Computed values

CsNa2P (No. 225) by r2SCAN+rVV10 (remark: without LO-TO splitting) => highest optical phonon frequency at Γ 147 cm^-1
AgHg(CO3)F (No. 1) by r2SCAN => volume per atom 13 A^3/atom
NaLuF4 (No. 140) by r2SCAN => net spin moment 0.0 μB per atom
KInH3 (Pm-3m) by PBEsol => E_form 0.0 eV atom⁻¹
NaLiNb2O6 (No. 146) by PBE0 => calculated minimum direct energy gap 5.60 eV, density ρ 4.55 g/cm^3
CaMg2Ga2 (No. 139) by phonons alone in PBEsol, at 300 K => electron λ_mfp(300 K) 8.6 nm
LiAl(TeO3)2 (P3m1) by r2SCAN => calculated bandgap energy 4.5 eV
Sr3H3I2Br (No. 25) by r2SCAN+rVV10 => volume per atom 24 A^3/atom
Ga3SbSe2Br2 (No. 44) by r2SCAN+rVV10 => density ρ 4.73 g/cm^3, ΔE vs. competing phases 37 meV/atom, cohesive energy per atom 3.17 eV atom⁻¹
Zn2F5 (No. 65) by PBEsol => volume per atom 14 A^3/atom
Zn(OH)F (No. 9) by r2SCAN (remark: without LO-TO splitting) => highest optical phonon frequency at Γ 3699 cm^-1
HfSeS (No. 160) by HSE06+D3 => volume per atom 23 A^3/atom
InSe (No. 12) by r2SCAN => net spin moment 0.0 μB per atom
Ca2ZnSi3 (No. 44) by r2SCAN => volume per atom 21 A^3/atom
CsRuCuAs2 (No. 119) by a learned potential, on a structure that the potential relaxed and DFT didn't => volume of the MLFF-optimized structure without DFT optimization 23.20 A^3/atom, MLFF formation energy E_form of the MLFF-optimised structure without DFT re-optimisation -0.282 eV atom⁻¹, energy relative to competing phases from a machine-learning potential, on a geometry optimized with the potential but not with DFT 117 meV/atom
NaBa2NH2 (No. 166) by r2SCAN+rVV10 => net spin moment 0.0 μB per atom
ZnFe6O7 (No. 148) by r2SCAN+U => density ρ 5.96 g/cm^3
MoTe2O7 (No. 31) by r2SCAN+D4 => volume per atom 16 A^3/atom [lab value: MoTe2O7 (P21/c): volume 14.65 Å³/atom (diffraction)]
NaAuS2 (No. 12) by HSE06 => calculated minimum direct energy gap 2.03 eV
RbCaTaO4 (No. 148) by r2SCAN => ε_inf 2.61, lowest Γ-point optical vibrational wavenumber 54 cm^-1, frequency of the highest optical mode at the Γ point (LO–TO splitting included) 871 cm^-1
Y2Hg3Pb3 (No. 47) by r2SCAN => volume per atom 26 A^3/atom
LaMgPb (No. 139) by r2SCAN+rVV10 => net spin moment 0.0 μB per atom
KLiGa2Sb2 (P3m1) by r2SCAN+rVV10 => E_form -0.5 eV atom⁻¹
LiGe2P2 (R-3m) by r2SCAN+rVV10 => cohesive energy per atom 3.61 eV atom⁻¹, electronic DOS g(EF) 0.211 per eV per atom